Simulation summary

- Fe₃Ga₂, (101̄1) slab, t ≈ 8 Å, outermost Fe atoms replaced with Ru: HSE (remark: doubtful) work function Φ 4.3 eV
- (100)-oriented tetragonal AgPd₂Ti₂ surface (P4/mbm, no. 127), 3.7-Å-thick slab: GGA-PBEsol calculated energy gap 0.0 eV
- tetragonal BBaPRu₂ (I4mm, no. 107), neutral oxygen in an interstitial position, 25-atom cell, chemical potentials of the pure elements: N12 (remark: doubtful: it includes the strain energy of another functional's geometry) E_f -3.6 eV
- Ca3Pt4Zn7 (P-1), Mg substituting for Zn (next to 3 Pt and 5 Zn), 1 in 14: vdW-DF2 mean density of states in a window of roughly ±0.4 eV centred on E_F 0.382 states/eV per atom
- trigonal Ba₂H₂Se (P3̄m1, no. 164): TPSS (remark: doubtful: it includes the strain energy of another functional's geometry) formation enthalpy -1.2 eV atom⁻¹
- (010)-oriented wolframite-type NbO₄Sc surface, 17.0-Å-thick slab: r²SCAN+D3(BJ)-ATM ionization potential 7.3 eV
- rhombohedral Mo₄Ti (R3̄m, no. 166): EAM (force field) cell volume per atom 16 Å³/atom
- rhombohedral Ag₂SrZn (R3m, no. 160): SevenNet-l3i5 (machine-learned potential) bulk modulus B 44 GPa
- (110)-oriented orthorhombic Ga₃N₂P surface (Cmc2₁, no. 36), 10.2-Å-thick slab: r²SCAN+D4 calculated energy gap 2.1 eV
- tetragonal AsO₅Ta (P4/n, no. 85): OFR2 calculated energy gap 3.9 eV
- rhombohedral BeCl₆GeNa₂ (R3, no. 146): HSE calculated energy gap 5.3 eV
- hexagonal Mg₃YZn₃ (P6₃/m, no. 176): r²SCAN mean density of states in a window of roughly ±0.4 eV centred on E_F 0.362 states/eV per atom
- rhombohedral La₂O₃ (R3̄, no. 148), strontium dopant on a lanthanum site (site 2 of 3), 1/12 substitution: PET-OMat-S (machine-learned potential) energy of substitution 3.4 eV
- Ca2HgI4 (R-3m), Ag substituting for Hg, 1 in 4: HSE calculated widest band gap in the vicinity of the Fermi level 1.926 eV, calculated energy gap between occupied and unoccupied states 0.000 eV
- monoclinic GeIn₂O₇Si (Cm, no. 8), titanium dopant on an indium site, 1/6 substitution: GGA-PBEsol (remark: doubtful) net μ_spin per cell 0.333 μB, largest single-site spin moment (m_max) 0.241 μB
- rhombohedral La₂LuO₆Y (R3, no. 146), neutral yttrium on the lanthanum site (site 1 of 2), 30 atoms per supercell: r²SCAN average nearest-neighbor outward relaxation at the defect site -0.114 angstrom, maximum displacement of a host atom from its unrelaxed position 0.172 angstrom
- triclinic ordered In₀.₈₇₅Ga₀.₁₂₅P₀.₃₇₅As₀.₆₂₅ (P1, no. 1), neutral gallium on the arsenic site (site 4 of 5), 32 atoms per supercell: GGA-PBEsol calculated energy gap between occupied and unoccupied states 0.000 eV
- cubic O₁₂SrW₄ (Im3̄m, no. 229), neutral tungsten vacancy, 34 atoms per supercell: r²SCAN mean density of states in a window of roughly ±0.4 eV centred on E_F 0.333 states/eV per atom
- tetragonal Ge₂IrMgSr (I4̄m2, no. 119), silicon dopant on a germanium site, 1/10 substitution: r²SCAN energy of substitution -0.1 eV
- Hf2TiSe2Te4 (C2/m), sheet, 1 layer: r²SCAN+D3(BJ) formation enthalpy -1.0 eV atom⁻¹
- TbPd2Sn, (110) film, about 10 Å thick: GGA-PBEsol mean density of states in a window of roughly ±0.2 eV centred on E_F 2.395 states/eV per atom, spin polarisation in the vicinity of the Fermi level -74.57 %, largest single-site spin moment (m_max) 5.859 μB
- chalcopyrite BCuS₂: GGA-PBEsol a-axis length 4.939 angstrom, c-axis length 9.023 angstrom; vs experiment: a = 5.044, c = 8.947 Å (powder X-ray diffraction)
- rhombohedral P₃SeTe₄Y₈ (R3̄m, no. 166), lanthanum dopant on an yttrium site (next to 3 P and 3 Te), 1/16 substitution: r²SCAN+SOC (remark: doubtful: it includes the strain energy of another functional's geometry) energy of substitution -0.1 eV
- cubic InNi₄Zr (F4̄3m, no. 216), gold dopant on a nickel site, 1/16 substitution: SOGGA mean density of states in a window of roughly ±0.4 eV centred on E_F 0.829 states/eV per atom